Simulation summary

Calculations on Mo5Ga2C3 [R-3m] with PBEsol yield a cell volume per atom of 12.5 Å³/atom.
As measured, C14H8ClNO2 (P212121) has a volume of 10.99 Å³/atom (294 K, diffraction). With r2SCAN+D4, we obtain for C14H8ClNO2 [P212121] a cell volume per atom of 10.5 Å³/atom.
Calculations on MgIrNiGa [F-43m] with PET-OMat-S (machine-learned potential) yield a cell volume per atom of 13.8 Å³/atom.
With PBEsol, we obtain for Cu4Zn2SiGeS8 [Amm2] a cell volume per atom of 18.0 Å³/atom.
In experiments on AgLa (Pm-3m), the volume is 26.58 Å³/atom (diffraction). With PBEsol, we obtain for CsCl-type AgLa [Pm-3m] a cell volume per atom of 26.4 Å³/atom.
Calculations on Cs4Ta3NbO12 [Im-3m] with SevenNet-0 (machine-learned potential) yield a cell volume per atom of 14.3 Å³/atom.
With MACE-MPA-0 (machine-learned potential), we obtain for HfScRu [Pmmm] (+0.75% [010] uniaxial strain) a cell volume per atom of 18.8 Å³/atom.
Calculations on Mg2HfBiO6 [R3] (biaxial ε∥ = +1.2%, (0001) plane) with r2SCAN yield a cell volume per atom of 12.1 Å³/atom.
Calculations on Ta4Cu [I4/m] with PBEsol yield a cell volume per atom of 16.7 Å³/atom.
As measured, Bi2S3 (Pnma) at ambient pressure has a volume of 24.91 Å³/atom (diffraction). With rev-vdW-DF2, we obtain for bismuthinite (Bi2S3) [Pnma] (6 GPa) a cell volume per atom of 22.4 Å³/atom.
Calculations on Mg3Y3RhAgZn [P-6] with vdW-DF3-opt2 yield a cell volume per atom of 21.9 Å³/atom.
Calculations on NbW8 [I4/mmm] (biaxial ε∥ = -1.5%, (001) plane) with PBEsol yield a cell volume per atom of 15.6 Å³/atom.
In the lab, C18H8N4O2 (C2/m) at ambient pressure shows a volume of 10.04 Å³/atom (296 K, diffraction). With r2SCAN+D3(BJ), we obtain for C18H8N4O2 [C2/m] (1 GPa) a cell volume per atom of 9.1 Å³/atom.
Calculations on Sn4HfZr3S12 [Pm] with r2SCAN yield a cell volume per atom of 24.8 Å³/atom.
In the lab, LaSb (Fm-3m) shows a volume of 33.93 Å³/atom (diffraction). With BEEF-vdW, we obtain for LaSb [P63/mmc] a cell volume per atom of 36.9 Å³/atom.
With r2SCAN, we obtain for Ti3NbCu3 [R3m] a cell volume per atom of 15.2 Å³/atom.
Experimentally, In4Te3 (Pnnm) has a volume of 31.62 Å³/atom (diffraction). Calculations on In4Te3 [Pnnm] with PBEsol yield a cell volume per atom of 31.1 Å³/atom.
Calculations on Ti3Ni5Al4 [Pmm2] with MACE-MPA-0 (machine-learned potential) (remark: doubtful: it relaxed to a cell whose proportions differ from the given one's by over 8%) yield a cell volume per atom of 13.3 Å³/atom.
In the lab, AuSn (P63/mmc) shows a volume of 22.35 Å³/atom (diffraction). With PBEsol, we obtain for AuSn [P6/mmm] a cell volume per atom of 23.7 Å³/atom.
Calculations on Rb2AgTlF6 [C2/m] (-2% [100] uniaxial strain) with PBEsol yield a cell volume per atom of 17.9 Å³/atom.
Calculations on Ag3Ir2Co5 [P3m1] with PET-OMat-S (machine-learned potential) yield a cell volume per atom of 13.8 Å³/atom.
With PET-OMat-S (machine-learned potential), we obtain for Zr4BN3 [Pm-3m] (4 GPa) a cell volume per atom of 12.4 Å³/atom.
With PBEsol, we obtain for RhCo3Ni2Ga6 [I4/mmm] (biaxial ε∥ = +1.5%, (110) plane) a cell volume per atom of 12.1 Å³/atom.
Calculations on Tl2NiCl5 [I4mm] with HISS yield a cell volume per atom of 28.9 Å³/atom.